Simulation summary

r2SCAN run on tetragonal Ac3V2N6 (I4/mmm, tetragonal) finished: K_0 = 146 GPa
r2SCAN run on orthorhombic Zn(SH)2(100) surface (Fdd2, orthorhombic) finished: surface energy per unit area = 0.33 J/m^2
r²SCAN+rVV10 run on orthorhombic Sr2HfSe4 (Pbca, orthorhombic) finished: volume = 29.1 Å3/atom
r²SCAN+rVV10 run on cubic RaTiO3 (Pm-3m, cubic), face: (0 0 1) finished: γ_(001) for the most stable termination = 0.59 J/m^2
r2SCAN run on tetragonal TiFe3Co2N (P4/mmm, tetragonal) finished: maximum on-site magnetic moment = 3.10 Bohr magnetons, μ_0M = 1.82 T, magnitude of the spin polarization at the Fermi level = 38 %, energy gain of the FM state over the most stable alternative spin configuration = 37 meV per magnetic atom
r2SCAN run on Mn2Ti7N9 (Fm-3m) (remark: the magnetic order is undecided) finished: total magnetic moment per atom = 0.00 Bohr magnetons per atom
HSE06 run on rhombohedral ordered AlSb0.5As0.5 (R3m, rhombohedral) finished: calculated min. direct gap = 1.19 eV
r²SCAN+rVV10 run on rhombohedral NaBiTeSe (R3m, rhombohedral) finished: volume = 29.2 Å3/atom
evGW0 from r²SCAN run on orthorhombic La6Zn2O6Te2Se3 (Imm2, orthorhombic) finished: minimum direct band gap (evGW0) = 3.13 eV
r²SCAN+rVV10 run on chalcopyrite copper indium diselenide(110) surface finished: IP = 5.13 eV [experimental value: CuInSe2 (I-42d): ionisation energy 5.65 eV (single crystal, (011) face, photoelectron spectroscopy)]
r²SCAN+U run on monoclinic Hg4Ti6Ta4O25 (C2, monoclinic) finished: volume = 12.6 Å3/atom
r2SCAN run on hexagonal Pt2B(20-21) surface (P63/mmc, hexagonal) finished: work function = 5.35 eV
r²SCAN+rVV10 run on KPb14RuO16 (P4mm), (110) surface finished: surface energy per unit area = 0.83 J/m^2
HSE06 run on hexagonal AuScO2 (P63/mmc, hexagonal) finished: volume = 13.8 Å3/atom
r2SCAN run on orthorhombic Ti2VBC2(111) surface (Cmcm, orthorhombic) finished: surface energy per unit area = 2.16 J/m^2
r2SCAN run on orthorhombic YHfGe2 (Pmn21, orthorhombic) finished: K_0 = 105 GPa
PET-MAD, by classical dynamics run on monoclinic Na2Zr7N10 (C2/m, monoclinic), temperature: 1600 finished: mean linear thermal expansion coefficient from 300 to 1600 K by molecular dynamics with a universal interatomic potential = 9.8 ppm/°C
r²SCAN+rVV10 run on Li2VF6 (C2/m), (20-1) surface finished: semi-local DFT ionization potential (IP) = 7.15 eV, depth of the conduction band minimum below the vacuum level in semilocal DFT = 6.43 eV
HSE06 run on brookite TiO2 (Pbca) finished: calculated E_gap = 3.90 eV [experimental value: band gap 3.2 eV (brookite, approximate)]
r2SCAN run on tetragonal TaGaAl2 (I-4m2, tetragonal) finished: formation energy = -0.31 eV atom⁻¹
r2SCAN run on monoclinic Ag2Nb2VO7F3 (P21, monoclinic) finished: shear modulus μ = 20 GPa, Young modulus = 53 GPa
HSE06 run on triclinic Cs4Co2Mo2N7 (P-1, triclinic) finished: calculated E_gap = 1.39 eV
r2SCAN run on rhombohedral Ti2TaGa2C2 (R-3m, rhombohedral) finished: total magnetic moment per atom = 0.00 Bohr magnetons per atom
r2SCAN run on Sr4Zn2O (P4/nmm), (001) surface (remark: on the SrO side of (001), N next to Sr, H to O) finished: r2SCAN dissociative adsorption energy of NH3 (adjacent fragments) = -0.54 eV